First-principles data

Task: estimate the DFT (LDA) result for SrAg2Te2 [P-3m1] (remark: doubtful).
Answer: εs 14.4

Q: What does DFT-PBEsol give for LaLu3O6 [Pmn21] (+2% biaxial strain in the (100) plane, other dimensions held)?
A: The εs is 30.7.

Task: estimate the DFT-PBEsol result for NaHgBiBr3Cl3 [P1].
Answer: εs 11.0

Task: estimate the DFT-r2SCAN result for scheelite-type HfSiO4 [I41/a] (-2.4% biaxial strain in the (110) plane).
Answer: εs 13.7
As measured, unstrained HfSiO4 (I41/amd) has a static permittivity of 9.71 (powder, LCR meter at 1 MHz).

Q: What does N12 give for HgPbS2 [P-4m2] (remark: doubtful)?
A: The εs is 17.5.

Q: What does DFT-r2SCAN give for La6N2O2SeS3 [Cm]?
A: The εs is 18.0.

Task: estimate the DFT-PBEsol result for Cd4In6O12Te [I-43m] (remark: doubtful).
Answer: εs 10.5

Q: What does DFT-PBEsol give for BaZnBO3F [P-6] ((11-20) in-plane biaxial strain of +1%)?
A: The εs is 11.5.